DFT results

According to r²SCAN, hexagonal RaAu (P6₃/mmc) has an E_form of -0.61 eV atom⁻¹.
According to HSE, rhombohedral InGaO₃ (R3̄) has an atomic volume of 11.1 Å³/atom. Measurements on InGaO3 (P63/mmc) find a volume of 11.42 Å³/atom (diffraction).
At the r²SCAN level, tetragonal KBe₄GeAs₂ (P4mm) shows an E_form of -0.14 eV atom⁻¹.
According to the Bethe-Salpeter equation (on r2SCAN's bands, from HSE06's gap), rhombohedral Cs₂RbBiCl₆ (R3̄) (gap: HSE06) has an optical gap (first bright exciton, based on the HSE06 fundamental gap) of 3.56 eV.
At the r2SCAN+rVV10 level, trigonal LiSi₅ (P3̄m1) shows an atomic volume of 18.9 Å³/atom.
At the r²SCAN level, hexagonal KCdP (P6₃/mmc) shows a mass per unit volume of 3.64 g/cm^3, an energy relative to the most stable decomposition products of -91 meV atom⁻¹ and a cohesive energy (E_coh) of 2.25 eV atom⁻¹.
According to r2SCAN with independent particles and r2SCAN's gap, Ca(SCN)2 (C2/c) (gap: own, wavelength: 589, thickness: 500) has an IPA optical dielectric constant of 4.28.
At the r2SCAN, of the electrons alone, at long wavelengths level, hexagonal MgBe₂AlN₃ (P6₃mc) shows an index of refraction (n) of 2.108 and a refractive index anisotropy (Δn) of 0.079.
According to HSE06+D3, Ca2AsBr (R-3m) has an atomic volume of 26.8 Å³/atom.
According to r²SCAN, cubic Nb₁₂AlSiSb₂ (Fm3̄) has an atomic volume of 17.8 Å³/atom.
At the PBEsol, harmonic level, tetragonal ThSbN (P4/nmm) shows a PBEsol frequency of the lowest zone-center optical mode (imaginary given as negative) of 50 1/cm, a highest zone-centre vibrational frequency in PBEsol neglecting LO–TO splitting of 476 1/cm, a minimum phonon wavenumber over wave vectors that double the unit cell (DFT-PBEsol, negative when imaginary) of 28 1/cm, a most negative phonon frequency (PBEsol, 0 if no imaginary modes) of 0 1/cm, an ω_max (PBEsol phonons) of 600 1/cm and a centroid of the PBEsol phonon density of states of 216 1/cm.
At the r²SCAN level, orthorhombic HoCu₃I₆ (Pmn2₁) (remark: 4f moments left out) shows a net magnetic moment μ of 0.00 Bohr magnetons per atom.